DFT results

We ran LDA on LiInS2 (P3m1) and found that its computed minimum direct band gap is 0.523 eV. In experiments on LiInS2 (orthorhombic wurtzite-type (beta-NaFeO2 type), Pna21), the band gap is 3.72 eV (single crystal, 80 K, optical absorption edge).
When Li4SbNbO6 (C2, no. 5) is calculated with r2SCAN (remark: doubtful: it includes the strain energy of another functional's geometry), the formation energy is -2.2 eV atom⁻¹.
When orthorhombic PbF2 is calculated with rev-vdW-DF2, the density is 8.476 g cm⁻³, the average nearest-neighbour interatomic distance is 2.465 Å, the cell length a is 6.441 Å, the cell length b is 3.888 Å, the c is 7.673 Å and the average of the 2 shortest interatomic distances from the Pb site is 2.466 Å. When it is measured, the density is 8.37 g/cm³ (α, PbCl2 type, X-ray) and a = 6.427, b = 3.891, c = 7.636 Å (diffraction, on the paper's own axes).
We ran PBE on InCu3O2 (Pmma) and found that its formation energy is -0.4 eV atom⁻¹.
We ran EAM (force field) on NiPt (Pm-3m) (remark: doubtful: the cell is unstable against strain in DFT) and found that its Hill shear modulus is 36.76 GPa, its Young's modulus E in the Hill approximation is 104.1 GPa, its C11 is 215.8 GPa, its C12 is 202.6 GPa, its C44 is 93.24 GPa and its Poisson's ratio (Voigt–Reuss–Hill average) is 0.416.
When NaTi2CAs (P4mm) is calculated with PBEsol (remark: doubtful), the density of states N(E) averaged over approximately E_F ± 0.2 eV is 0.441 states/eV per atom.
When Hf3Zr3Al6C10 (P3m1, no. 156) (at p = 2.5 GPa) is calculated with PBE, the cell length a is 3.333 Å, the c is 27.47 Å, the density is 6.857 g cm⁻³, the average nearest-neighbour interatomic distance is 2.137 Å, the minimum distance from Al to its nearest neighbors is 1.924 Å and the distance from Al to its farthest first-shell neighbor is 2.054 Å.
When TiZrCN (R3m) is calculated with revTPSS, the density of states N(E) averaged over approximately E_F ± 0.2 eV is 0.304 states/eV per atom and the ⟨v_F⟩ is 6.653 10⁵ m/s.
We ran BLYP on elpasolite Rb2NaFeF6 (remark: without LO-TO splitting) and found that its maximum zone-center phonon frequency (no LO-TO splitting) is 478 cm^-1.
When TiSi (Cmmm, no. 65) (-3% strain along [001], no Poisson relaxation) is calculated with PBEsol, the lowest optical phonon frequency at Γ (imaginary shown as negative) is 172.8 cm^-1.
We ran PBEsol on Pb2HfTiO6 (P4/mmm, no. 123) and found that its cell length a is 4.035 Å, its c is 7.985 Å, its density is 9.410 g cm⁻³, its average nearest-neighbour interatomic distance is 2.137 Å, its minimum distance from Pb to its nearest neighbors is 2.772 Å and its distance from Pb to its farthest first-shell neighbor is 2.906 Å.
We ran PBE+SOC on a two-dimensional crystal of Sc2SSeTe and found that its conduction-band effective mass is 0.85 m₀.